HSE12s predicts that Ag7Cu2 in C2/m has a computed band gap E_g of 0.00 eV.
MACE-MPA-0 (machine-learned potential) predicts that a (110) slab of Al5 Fe1 Mn4 in P4/mmm, no. 123 (7.9 Å thick layer) has a surface energy σ of 1.82 J/m².
PET-OMAD-S (machine-learned potential) predicts that Ba2As in I4/mmm has a volume per atom of 36.1 A^3/atom. In experiments on it, the volume is 38.07 Å³/atom (diffraction).
HSE12s predicts that a (10-10) film of CrIr5 (about 12 Å thick ({11-20} on the underlying hexagonal axes)) has a computed band gap E_g of 0.00 eV.
r2SCAN+D3(BJ) gives Cl6 K1 Mg1 Sb1 in P312, no. 149 a volume per atom of 28.7 A^3/atom.
DFT (PBEsol) predicts that cadmium on the palladium site in Cu6 Pd1 Zn1 in P-6m2, no. 187 (1 out of 6) has a ΔE_sub of 0.66 eV.
DFT (PBEsol) predicts that a (11-20) slab of Fe3 Sb2 Ti2 in R3m, no. 160 (6.3 Å thick layer) has a surface energy σ of 2.04 J/m².
DFT (PBEsol) predicts that Au2 In2 Pd3 Sn1 in R3m, no. 160 (remark: without LO-TO splitting) has a highest Γ-point phonon frequency of 206 cm-1.
MS0 predicts that bismuth on the phosphorus site in Au1 K2 P1 in Cmcm, no. 63 (1 out of 8) (remark: doubtful: it includes the strain energy of another functional's geometry) has a ΔE_sub of 0.55 eV.
hybrid DFT (HSE06) predicts that Cd2 Hg1 O3 in Cm, no. 8 has a computed largest E_g near the Fermi energy of 0.325 eV and a computed ε(lowest unoccupied) − ε(highest occupied) of 0.325 eV.
MS1 predicts that the (110) surface of Ti5S4 in I4/m (13.2 Å film) has a mean density of states in a window of roughly ±0.2 eV centred on E_F of 0.645 states/eV per atom.
DFT (PBEsol) gives Al1 Zr4 in I4/m, no. 87 a heat of formation of -0.19 eV atom⁻¹.
HSEsol predicts that the (100) surface of In2PSb in C2 (17.5 Å film) (remark: doubtful: the k-mesh, or the interpolation on it, may be too coarse) has a computed lowest direct band-gap energy E_dir of 1.167 eV.
DFT (PBEsol) gives carbon on the nitrogen site in Hf1 N2 Ti1 in R-3m, no. 166 (1 out of 14) a mean density of states in a window of roughly ±0.4 eV centred on E_F of 0.375 states/eV per atom.
hybrid DFT (HSE06) gives Ir5 Mg1 Sc6 in Immm, no. 71 (remark: doubtful: it includes the strain energy of another functional's geometry) a heat of formation of -1.05 eV atom⁻¹.
DFT (PBEsol) predicts that iridium on the platinum site (site 3 of 3) in Pd1 Pt5 V4 in P4/mmm, no. 123 (dopant: Ir, 20%) has a mean density of states in a window of roughly ±0.4 eV centred on E_F of 0.847 states/eV per atom.